Calculated properties

NaMg6AlGe3O13(OH)F in P-1 | r2SCAN | particle elongation (Gibbs–Wulff construction): 1.04 | flatness of the Wulff polyhedron: 4.34 | Wulff area ratio A_{hkl}/A_total for the dominant form: 68 % | weighted surface energy of the Wulff shape: 0.67 J m⁻² | E_f of a 5 nm nanoparticle: -2.472 eV/atom
orthorhombic Ta3NbNi2 in Fmm2, orthorhombic | r2SCAN | bulk modulus K: 225 GPa
trigonal SrTiTeO6 in P312, trigonal | r2SCAN | cell volume per atom: 13.9 Å³ per atom
monoclinic Pb2PtSn3O12 in P2/c, monoclinic | r2SCAN+rVV10 | density: 8.79 g/cm^3 | cohesive energy of the solid: 4.56 eV/atom
(001)-oriented tetragonal Hf2Nb2Si4Sb2TeS surface in P4mm, tetragonal | r2SCAN | γ_surf: 0.16 J m⁻²
tetragonal Ba2Si2Te in I-42d, tetragonal | r2SCAN | heat of formation: -0.95 eV/atom
triclinic (CPSF6)(C2PF6)(C2SF6)14 in P1, triclinic | r2SCAN+rVV10 | cell volume per atom: 13.0 Å³ per atom
monoclinic Gd7Cu16FeO32 in P2, monoclinic | r2SCAN+U | density: 7.27 g/cm^3 | energy above the convex hull of competing phases: 21 meV per atom
trigonal HfTa2N2Se2 in P-3m1, trigonal | r2SCAN | bulk modulus K: 67 GPa
YPt in P63/mmc | r2SCAN with the RPA's correction | average E_f of a set of vacancies after RPA correction: 2.05 eV
rhombohedral CaAu(BF4)F6 in R-3, rhombohedral | r2SCAN+rVV10 | cell volume per atom: 12.7 Å³ per atom
Hf2GeTe2 in P63/mmc | r2SCAN+D4 | density: 8.58 g/cm^3 | energy above the convex hull of competing phases: 58 meV per atom | N(EF): 0.24 per eV per atom
(1-24)-oriented triclinic Cu6Ga6Te5Se7 surface in P1, triclinic | r2SCAN+rVV10 | γ_surf: 0.57 J m⁻²
tetragonal BaSr2Ge4Se in I4/mcm, tetragonal, neutral selenium vacancy defect | r2SCAN+rVV10 | M_tot(with vacancy) − M_tot(pristine): 0.00 μB
Ac2Si2S7 in P21/c | r2SCAN | heat of formation: -1.62 eV/atom
monoclinic K2Zn2O3 in P21/c, monoclinic | HSE06 | theoretical VBM–CBM gap: 3.15 eV
V5Ni2Ru in P4/mmm | r2SCAN | total magnetic moment per atom: 0.00 μB per atom
tetragonal TaMo2B2 in P4/mbm, tetragonal | r2SCAN+rVV10 | total magnetic moment per atom: 0.00 μB per atom
Mn2CrSbO6 in P21, (001) surface | r2SCAN+U | γ_surf: 1.24 J m⁻²
(110)-oriented orthorhombic HgCd2Se2S surface in Cmc21, orthorhombic | band alignment in G0W0 (on r2SCAN's bands) | ionisation energy of the most stable surface (G₀W₀): 6.60 eV | electron affinity χ at the G_0W_0 level: 5.32 eV
rhombohedral Ga7Se10 in R32, rhombohedral | r2SCAN | density: 4.81 g/cm^3 | energy above the convex hull of competing phases: -1 meV per atom | cohesive energy of the solid: 3.36 eV/atom
monoclinic Ba5In3HfTa3O18 in C2/m, monoclinic, neutral indium vacancy defect, In-rich | r2SCAN | formation enthalpy: 0.50 eV
Rb3CrSe4 in Pnma, (120) surface | r2SCAN+rVV10 (remark: perhaps lowered by a distortion) | γ_surf: 0.34 J m⁻²
Y2CClF in R3m | r2SCAN+rVV10 | cell volume per atom: 18.1 Å³ per atom
V36Au12C25 in C2/m | r2SCAN | cell volume per atom: 11.3 Å³ per atom
tetragonal lanthanum oxide iodide in I4/mmm, tetragonal | an estimate of Ce³⁺'s light (PBEsol ΔSCF and a learned potential's force constants) | Ce(III) luminescence Stokes shift (est.): 0.16 eV | estimated bandwidth of each component of the Ce³⁺ emission doublet at 300 K: 166 meV
rhombohedral CsPb26Se26Br in R3m, rhombohedral | HSEsol | density: 8.16 g/cm^3
SrAg2O4 in P42/mmc, (100) surface | r2SCAN | ionisation energy: 4.50 eV
rhombohedral Ac3AsSe3 in R3c, rhombohedral | r2SCAN | density: 7.86 g/cm^3 | energy above the convex hull of competing phases: -19 meV per atom | cohesive energy of the solid: 5.23 eV/atom
monoclinic Li2HfTe3 in C2/m, monoclinic, copper in an interstitial position | r2SCAN+rVV10 | ΔV on adding one Cu atom: -2.6 Å^3 | net cell magnetic moment change ΔM for one added Cu atom: 0.00 μB
Ti3C in Immm | r2SCAN | heat of formation: -0.48 eV/atom
orthorhombic Ba4ZnO5 in Imm2, orthorhombic | r2SCAN | theoretical direct band gap: 1.97 eV